Simulation summary

Compound	Symmetry	System	expt.	Functional	Remark	net magnetic moment μ [μB per atom]
Fe$_7$InN$_2$	Fm-3m	biaxial ε$_∥$ = +1.5%, (001) plane	-	DFT-HSE06	doubtful	1.86
Lu$_2$MnIr$_4$As$_3$	P-4m2	at the lattice parameters of La$_2$MnIr$_4$As$_3$	-	MGGAC	-	0.34
CrIr$_3$	Pm-3m	uniaxial strain ε = +1.5% along [111]	-	DFT-r2SCAN	-	0.33
UIr$_6$Ge$_6$	P6/mmm	-	-	HSE12	not the ground state	0.16
TiV2NbO8	C222	-	-	DFT-r2SCAN	-	0.25
URhAl	P-62m	-	saturation moment per atom 0.35 μB (single crystal, 2 K, SQUID magnetometry)	optB88-vdW	-	0.61
Ca$_8$CoNi$_3$	Pm	-	-	DFT-r2SCAN	-	0.14
Mn$_4$AgAl$_5$	P4/mmm	-	-	TASK	-	1.26